When Pb₂ZrTiO₆ (lead zirconate titanate 50/50) (P4mm, No. 99) (-3% uniaxial strain along [110], other dimensions held) is calculated with PBEsol, the theoretical VBM–CBM gap is 1.60 eV.
When O₆Si₂Sn (C222, No. 21) is calculated with HSE06, the theoretical VBM–CBM gap is 5.11 eV.
When Hf3Ni2Si3 (Cmcm) (+1.6% biaxial strain in the (010) plane, other dimensions held) is calculated with r²SCAN, the theoretical VBM–CBM gap is 0.00 eV.
When Br₇FTaY (P1, No. 1) is calculated with r2SCANh, the theoretical VBM–CBM gap is 2.47 eV.
We ran PBE0 on ordered Ge₀.₉Si₀.₁ (R3m, No. 160) (-0.5% biaxial strain in the (0001) plane) (remark: doubtful: the k-mesh, or the interpolation on it, may be too coarse) and found that its theoretical VBM–CBM gap is 1.39 eV.
We ran HSE06@PBE on Al₄PbSrTe₈ (P422, No. 89) and found that its theoretical VBM–CBM gap is 2.06 eV.
We ran r2SCAN+rVV10 on MgSnO2 (P4mm) and found that its theoretical VBM–CBM gap is 1.75 eV.
We ran PBEsol on Hg₂LaMg (Fm3̄m, No. 225) (-1% uniaxial strain along [110]) and found that its theoretical VBM–CBM gap is 0.00 eV.
We ran HSE06@PBE on Al₂BaHfO₆ (P4/mmm, No. 123) and found that its theoretical VBM–CBM gap is 3.86 eV.
When demicheleite-(I) (bismuth thioiodide) is calculated with HSE06@PBE, the theoretical VBM–CBM gap is 2.62 eV. Measurements on BiSI (Pnma) find a band gap of 1.63 eV (band-edge photoluminescence peak at room temperature).
When C₂SiTi (P3m1, No. 156) is calculated with PBEsol, the theoretical VBM–CBM gap is 0.96 eV.
When ordered In₀.₇₅Al₀.₂₅P (Amm2, No. 38) (+2% uniaxial strain along [010], other dimensions held) is calculated with PBE, the theoretical VBM–CBM gap is 0.76 eV. In the lab, In0.75Al0.25P (alloy, P63mc) shows a band gap of 2.05 eV (nanostructure, 300 K, cathodoluminescence).
We ran PBE0 on Li2Nb4O11 (C2/m) and found that its theoretical VBM–CBM gap is 4.98 eV.
When CaI₂ (calcium diiodide) (P4₂/mnm, No. 136) is calculated with GW (G0W0@LDA), the theoretical VBM–CBM gap is 5.60 eV. In experiments on CaI2 (P-3m1), the band gap is 6.0 eV.
When Hf₂KLaO₆ (Fm3̄m, No. 225) is calculated with PBE, the theoretical VBM–CBM gap is 2.54 eV.
When cubic strontium molybdenum trioxide is calculated with r²SCAN, the theoretical VBM–CBM gap is 0.00 eV.
We ran r2SCANh on GaO₃Sc (Pnma, No. 62) (+1.5% uniaxial strain along [001], other dimensions held) and found that its theoretical VBM–CBM gap is 5.47 eV.
We ran PBEsol on LiFePO₄ (lithium ferrophosphate) (I4̄, No. 82) (spins alternating (110) planes) and found that its theoretical VBM–CBM gap is 0.19 eV.
We ran PBE0@PBE on Mg3SSe2 (P3m1) (-1.5% uniaxial strain along [11-20]) and found that its theoretical VBM–CBM gap is 4.15 eV.
When Cl₄MnNa₂ (Pbam, No. 55) (+3% uniaxial strain along [001], other dimensions held) is calculated with PBE, the theoretical VBM–CBM gap is 2.10 eV.
We ran PW91 on HfMgO₁₂Sc₆ (C2, No. 5) (-1.5% biaxial strain in the (001) plane) and found that its theoretical VBM–CBM gap is 3.84 eV.
When MgSnO₃ (magnesium metastannate) (C2/m, No. 12) (on the lattice of CdSnO3) is calculated with PBEsol, the theoretical VBM–CBM gap is 0.88 eV. Experimentally, MgSnO3 (phase not stated) has an optical gap of 3.38 eV (film, direct allowed, spray-deposited from 1:1 Mg:Sn solution, annealed at 500 C, Tauc plot).
We ran GW (G0W0@PBEsol) on HgO₆Pt₃ (Cmmm, No. 65) and found that its theoretical VBM–CBM gap is 0.85 eV.
We ran r²SCAN on an ultrathin sheet of S₄SnTa (+2.4% biaxial strain in its plane) and found that its theoretical VBM–CBM gap is 0.00 eV.